Calculated properties

Compound  Space group  System  Method  Result  experiment
SrNbNO2  Ima2, #46  -  DFT-HSE06  calculated direct band gap 2.782 eV  SrNbNO2 (alloy, I4/mcm): band gap 1.9 eV (optical absorption edge)
CdZnSi2SbP3  P1  at 4 GPa  GLLB-SC  calculated direct band gap 1.647 eV  -
Cu2HgSnTe4  I-42m  +1.5% biaxial strain in the (001) plane  r2SCAN0  calculated direct band gap 1.188 eV; strain energy per atom 2.840 meV atom⁻¹; avg. in-plane stress (+ = tension) 0.969 GPa  -
In3Al4P7  R3m, #160  in the unit cell of In3Al4As7  HSE12s+SOC  calculated direct band gap 1.828 eV  -
K3AgO2  Ibam, #72  -  HISS+SOC  calculated direct band gap 3.650 eV  -
arsenopyrite-type FeSbS  -  -  r2SCANh  calculated direct band gap 1.542 eV  -
Mg4N2Se  Cmcm, #63  -  r2SCAN+rVV10  calculated direct band gap 1.694 eV  -
KAg2PSe4  I-42m  on the lattice of KAg2PS4  optPBE-vdW  calculated direct band gap 0.704 eV  -
Li2RuZnC6N6  Fm-3m  -  DFT (LDA)  calculated direct band gap 2.991 eV  -
CsBaF3  R3c, #161  -  DFT-HSE06  calculated direct band gap 7.653 eV  -
3R-molybdenum(IV) selenide  R3m, #160  -3% [11-20] uniaxial strain  rVV10  calculated direct band gap 1.457 eV  unstrained MoSe2 (2H, P63/mmc): smallest direct gap 1.6 eV
Cs2K2ZnP2  R-3m, #166  (11-20) biaxial strain, ε = +1.5%  DFT-HSE06  calculated direct band gap 1.810 eV  -
BaMg2O3  Immm  +1.6% biaxial strain in the (100) plane  PBE0  calculated direct band gap 5.526 eV  -
GeZr2O6  Cm, #8  -  DFT-r2SCAN  calculated direct band gap 3.239 eV  -
NaHgSbSe4  I-4, #82  in the unit cell of NaHgSbS4  DFT-HSE06  calculated direct band gap 2.137 eV  -
magnesium selenide (MgSe)  P42/mnm, #136  (100) biaxial strain, ε = -0.8%  evGW@r2SCAN  calculated direct band gap 4.945 eV  unstrained MgSe (zinc blende, F-43m): band gap 4.05 eV (300 K)
Sn2PbSiO8  Imm2, #44  -  DFT-HSE06  calculated direct band gap 2.205 eV; directional harmonic mean hole mass ⟨1/m_h*⟩⁻¹ 1.493 mₑ  -
Na2PbZnF6  Fm-3m, #225  -  TASK  calculated direct band gap 6.405 eV  -
Pb2Cd3STe4  R3m, #160  -  rev-vdW-DF2  calculated direct band gap 1.018 eV  -
NaPSSe2  Immm  -  DFT-HSE06  calculated direct band gap 2.058 eV  -
ordered In0.5Al0.5Sb  P-4m2, #115  -  TASK  calculated direct band gap 1.375 eV  -
akimotoite (MgSiO3)  R-3  +6.75% shear strain between [11-20] and [0001]  DFT-HSE06  calculated direct band gap 8.228 eV; strain energy per atom 13.31 meV atom⁻¹; τ 7.191 GPa  unstrained MgSiO3 (enstatite, Pbca): band gap 8.8 eV (300 K, normal-incidence specular reflectance)
GeSi11  P3m1, #156  -  HLE17  calculated direct band gap 1.544 eV  -
ordered K2Se0.5S2.5  Cm, #8  -  DFT-PBEsol  calculated direct band gap 1.155 eV  -
ordered Ga0.2Al0.8As0.8P0.2  I-4m2, #119  -  evGW0@PBEsol  calculated direct band gap 1.910 eV  -
GaSiCN  P3m1, #156  -  M06-HF  calculated direct band gap 10.19 eV  -
spinel cadmium aluminum oxide  -  [110]–[001] shear strain: +1.5%  GW (G₀W₀@HSE06)  calculated direct band gap 5.275 eV  -
Ba2ScAuO4  P4/mmm, #123  -  r2SCAN0  calculated direct band gap 4.040 eV  -
BeHgS2  I-42d, #122  -  DFT-r2SCAN  calculated direct band gap 1.885 eV  -
ordered KCaP0.5As0.5  P4mm, #99  -  DFT (LDA)  calculated direct band gap 1.729 eV  -
Te2Se  R3m, #160  biaxially strained by -3% in the (0001) plane, cell otherwise fixed  DFT (LDA)  calculated direct band gap 0.679 eV  -
Be2Cd3STe4  Imm2  at 6 GPa  HSEsol  calculated direct band gap 1.939 eV  -